DFT results

gamma-TeO2 (P212121), +1.5% biaxial strain in the (001) plane, other dimensions held by MACE-MPA-0 (machine-learned potential) → strain energy 1.371 meV per atom, average in-plane stress (tensile positive) 0.829 GPa
GaSe, sheet, -1% biaxial strain in its plane by HSE06@PBE → calculated Eg^dir 3.385 eV
Sc2Ge2Te5 (P-3m1), -3% strain applied along the [1-100] axis by rev-vdW-DF2 → ⟨ε⊥⟩ 0.744 %
NaPO3 (R3m) by DFT (r2SCAN) (remark: doubtful: it includes the strain energy of another functional's geometry) → ΔEf -2.1 eV atom⁻¹; vs experimental value: NaPO3 (phase not stated): formation enthalpy = -1207 kJ/mol (298.15 K)
NaCl-type CdTe by PET-MAD-S 1.6 (machine-learned potential) → mean atomic volume 28 A^3/atom; vs experimental value: CdTe (F-43m): volume = 34.01 Å³/atom (diffraction)
SiCO4 (P21), +2.4% biaxial strain in the (001) plane by HSE06@PBE → calculated Eg^dir 8.289 eV
VSnS2Se2, sheet by hybrid DFT (HSE06) (remark: doubtful: this k-mesh is coarse for a metal) → WF 6.1 eV
TaVCN (Cm) by PET-MAD-S 1.6 (machine-learned potential) → bulk modulus K 271 GPa
WVS4 (P-6m2), at the lattice parameters of WMoS4 by DFT-PBEsol → magnetization M 0.1 Bohr magnetons per atom
LiNbO2 (P-6m2) by SevenNet-l3i5 (machine-learned potential) → mean atomic volume 10 A^3/atom; vs experimental value: LiNbO2 (P63/mmc): volume = 9.66 Å³/atom (diffraction)
CaAgCoAs2 (I-4m2) by DFT-PBE → D(E) averaged from about 0.4 eV below to about 0.4 eV above EF 0.685 states/eV per atom, maximum site-projected spin moment 1.258 μB
Mg3SSe2 (I-4m2) by optB88-vdW → bulk modulus K 50 GPa
ZrSi (F-43m), at 12 GPa by DFT (LDA) → calculated energy gap 0.0 eV; vs experimental value: ZrSi (phase not stated) at ambient pressure: band gap = 0 eV (metallic, no gap)
Cs5AgSe3 (P-62m) by PET-OMat-S (machine-learned potential) → frequency of the lowest Γ-point optical mode (negative values denote imaginary frequencies) 17.51 cm^-1
ZrCl4 (P2/c), +1.2% equibiaxial strain in (010) by PBE+D3(BJ) → frequency of the lowest Γ-point optical mode (negative values denote imaginary frequencies) 39.71 cm^-1, one-third of the trace of the high-frequency dielectric tensor 3.322, orientationally averaged refractive index in the long-wavelength limit 1.823
TlY2CuS4 (Cmcm) by PET-MAD-S 1.6 (machine-learned potential) → frequency of the lowest Γ-point optical mode (negative values denote imaginary frequencies) 32.70 cm^-1
Na2Hg (I4/mcm) by DFT-PBE → mean atomic volume 30 A^3/atom
baddeleyite-type HfO2, +0.75% equibiaxial strain in (001) by HSE06@PBE → calculated Eg^dir 5.952 eV; vs experimental value: unstrained HfO2 (monoclinic, P21/c): smallest direct gap = 5.61 eV (powder, 300 K, diffuse reflectance)
Sr2ZrSnO6 (P4/mmm) by DFT (LDA) → electron effective mass 0.37 m_e
W2MoS3Se3 (Cm), -0.75% equibiaxial strain in (001) by PBE+D3(BJ) → strain energy 1.837 meV per atom, average in-plane stress (tensile positive) -1.965 GPa
GeIn3SbSe7 (P3m1) by rVV10 → ρ 5.709 g/cm³, average nearest-neighbour interatomic distance 2.792 Å, a 4.077 Å, cell length c 22.06 Å, mean In-site bond distance (CN = 6) 2.862 Å
Si4C3Ge (Amm2), +2.4% axial strain along [010] at fixed cross-section by optB88-vdW → D(E) averaged from about 0.2 eV below to about 0.2 eV above EF 0.104 states/eV per atom
ordered HgS0.5Te0.5 (P3m1), +2% equibiaxial strain in (0001) by DFT (LDA) → strain energy 5.778 meV per atom, average in-plane stress (tensile positive) 1.616 GPa
HfWTi2C4 (C2/m) by SevenNet-0 (machine-learned potential) → ΔEf -0.7 eV atom⁻¹
NaBeAs (P6_3/mmc) by DFT-PBE → elastic constant C33 53.68 GPa, elastic constant C44 16.72 GPa, ν_VRH 0.204, speed of sound (longitudinal, polycrystalline) 5.352 km/s, vt (polycrystal) 3.264 km/s, Debye temperature ΘD from the average sound velocity 401.3 K
L12 MnPd3 by PET-OMat-S (machine-learned potential) → speed of sound (longitudinal, polycrystalline) 4.446 km/s, vt (polycrystal) 2.173 km/s, Debye temperature ΘD from the average sound velocity 294.2 K
Ni3Cu3Sn2 (R3m), at a pressure of 3 GPa by DFT-PBEsol → mean atomic volume 13 A^3/atom
HgS (P6_3/mmc) by DFT (r2SCAN) → mean atomic volume 22 A^3/atom; vs experimental value: HgS (F-43m): volume = 25.05 Å³/atom (diffraction)
Mg3Hg2ZnTe6 (P3m1) by DFT-PBE → electron effective mass 0.07 m_e
TaPtS4 (P2/m), at 1 GPa by r2SCAN+D3(BJ) → D(E) averaged from about 0.2 eV below to about 0.2 eV above EF 0.548 states/eV per atom
TiMoCo4 (F-43m) by MACE-MPA-0 (machine-learned potential) (remark: without LO-TO splitting) → ω_max(Γ) 312 cm^-1
MgGeSn2N4 (C2) by DFT-PBE → electron effective mass 0.46 m_e